1. In4Se3S (C2/m): DFT-LDA electron band mass 0.07 m_e
2. monoclinic LiAg$_{2}$(001) surface (P2/m, No. 10), 20.2 Å thick: GGA-PBE (remark: doubtful: it includes the strain energy of another functional's geometry) surface energy σ 0.7 J m⁻²
3. monoclinic LaBa$_{2}$TaO$_{6}$(010) surface (C2/m, No. 12), 9.1 Å thick: GGA-PBEsol ionization potential 5.1 eV
4. monoclinic NaOH (P2$_{1}$/m, No. 11): GGA-PBEsol cell volume per atom 10 Å^3/atom; vs measured: volume = 10.98 Å³/atom (diffraction)
5. beta-Si$_{3}$N$_{4}$, Al dopant on a Si site, 1 out of 12: GGA-PBEsol (remark: doubtful: the moment doesn't fit the electron count, so bands are partly filled on this k-mesh) total spin moment m$_{s}$ of the cell 0.759 μ_B, max. atomic spin moment m$_{s}$ 0.179 μ_B
6. MnGa, film with its surfaces parallel to the (101) planes, ~9 Å slab cut parallel to the {111} planes of the cubic parent structure: GGA-PBE net spin moment 1.4 μB/atom
7. corundum-type In$_{2}$O$_{3}$(0001) surface (R-3c, No. 167), 7.4 Å thick: HSE06@PBE calculated smallest direct gap 2.838 eV; vs measured: bulk In2O3 (cubic bixbyite, Ia-3): band gap = 2.7 eV (single crystal, photoemission)
8. MoSi2C3 (Imm2): GGA-PBE average DOS within approximately ±0.2 eV of the Fermi level 0.456 states/eV per atom